Simulation summary

- Na3BO3 [P-1]: r²SCAN mass density 2.59 g/cm^3, cohesive energy (E_coh) 4.69 eV atom⁻¹
- KH4IF4 [Amm2]: G0W0@r2SCAN (with r2SCAN's spin-orbit coupling added) calculated min. direct gap (G0W0, incl. SOC) 7.43 eV, calculated minimum direct gap minus fundamental gap from G0W0 with spin-orbit coupling 0.01 eV
- Ta10W5Re3Sn2 [R-3m]: r²SCAN bulk elastic modulus 246 GPa
- Sr4Co3RhO12 [P1]: r2SCAN+U (remark: the magnetic order is undecided) magnetic moment per atom 0.40 Bohr magnetons per atom
- matlockite-type BaIF: HSE calculated energy band gap 4.99 eV
- AgAuIn2Te4 [P2_1]: r2SCAN+rVV10 magnetic moment per atom 0.00 Bohr magnetons per atom
- V2H2O [P-3m1], no spin: r²SCAN formation enthalpy -0.82 eV atom⁻¹
- FeTiRuO6 [Cmmm]: r2SCAN+U calculated energy band gap 0.29 eV
- ordered MnCo2Ge0.5Si0.5 [R-3m]: r²SCAN maximum local magnetic moment 3.11 μB, saturation magnetization 1.30 T, magnitude of the spin polarisation P at the Fermi energy 97 %, FM stabilisation energy against the most favourable competing order 167 meV per magnetic atom
- P3N3Cl3F3 [Cmc2_1]: r2SCAN+D4 atomic volume 18.2 Å^3/atom
- Rb4Fe3Cl12 [R-3m]: r2SCAN+U+rVV10 maximum local magnetic moment 3.98 μB, saturation magnetization 0.00 T, FM stabilisation energy against the most favourable competing order -76 meV per magnetic atom
- Tl2CuRhBr6 [Fm-3m]: r2SCAN+rVV10 formation enthalpy -0.64 eV atom⁻¹
- Sc2Ir6B3 [R-3m]: GGA-PBE atomic volume 14.3 Å^3/atom
- W3ReC3 [P3m1]: r2SCAN+rVV10 mass density 16.68 g/cm^3, formation energy with respect to competing phases 35 meV per atom, cohesive energy (E_coh) 8.19 eV atom⁻¹, DOS(EF) 0.22 per eV per atom
- Ti3Rh3Ga2Si [P-62m]: r²SCAN formation enthalpy -0.82 eV atom⁻¹
- Ni2TiAl [Fm-3m]: the RPA on formation and cohesion (on PBEsol's orbitals) (remark: from hcp Ti) formation energy in the random phase approximation -0.59 eV atom⁻¹
- UO3 [Cmcm]: r²SCAN magnetic moment per atom 0.00 Bohr magnetons per atom
- orthorhombic perovskite LaGaO3: HSE calculated energy band gap 5.41 eV; vs expt.: band gap 4.4 eV (orthorhombic perovskite)
- Ir5Pt4Pb [P4/mmm]: GGA-PBE atomic volume 15.8 Å^3/atom
- CaCr2O4 [Cmcm]: r2SCAN+U formation enthalpy -2.65 eV atom⁻¹; vs expt.: CaCr2O4 (phase not stated): formation enthalpy -1830 kJ/mol (298 K)
- zinc blende Ge0.5Si0.5: r²SCAN formation enthalpy 0.01 eV atom⁻¹
- Cr2OF5 [C2]: r2SCAN+U+rVV10 (remark: the magnetic order is undecided) magnetic moment per atom 0.62 Bohr magnetons per atom
- Li3PaSe4 [P2/c]: r2SCAN+rVV10 energy to release solid Se 1.39 eV per Se atom, first-step mass loss due to Se release 7.0 %
- LuNpN2 [P4/nmm]: r²SCAN mass density 12.81 g/cm^3, formation energy with respect to competing phases 24 meV per atom, cohesive energy (E_coh) 6.35 eV atom⁻¹, DOS(EF) 0.44 per eV per atom
- Gd2Ir3Ga [R-3m]: GGA-PBE maximum local magnetic moment 6.94 μB, saturation magnetization 0.00 T, magnitude of the spin polarisation P at the Fermi energy 0.0 %, FM stabilisation energy against the most favourable competing order -1 meV per magnetic atom
- FeTiF6 [R-3]: r2SCAN+rVV10 atomic volume 12.5 Å^3/atom
- KYHgSn [F-43m]: r²SCAN calculated minimum direct energy gap 0.53 eV
- RbNaTe [P4/nmm]: r2SCAN+rVV10 mass density 3.57 g/cm^3, formation energy with respect to competing phases -47 meV per atom, cohesive energy (E_coh) 2.70 eV atom⁻¹
- In(TeO3)Cl [P21/c]: r2SCAN+rVV10 atomic volume 16.4 Å^3/atom; vs expt.: volume 16.45 Å³/atom (293 K, diffraction)
- LuCrSe3 [Pnma]: r2SCAN+rVV10 formation enthalpy -1.41 eV atom⁻¹
- Co3S4 [P-3m1]: r²SCAN mass density 4.81 g/cm^3, formation energy with respect to competing phases 143 meV per atom, cohesive energy (E_coh) 4.11 eV atom⁻¹, DOS(EF) 0.34 per eV per atom; vs expt.: Co3S4 (linnaeite, spinel type, Fd-3m): density 4.8772 g/cm³ (298 K, X-ray diffraction)
- CsFe(SeO4)2 [C2/m]: r2SCAN+U mass density 3.59 g/cm^3, formation energy with respect to competing phases 35 meV per atom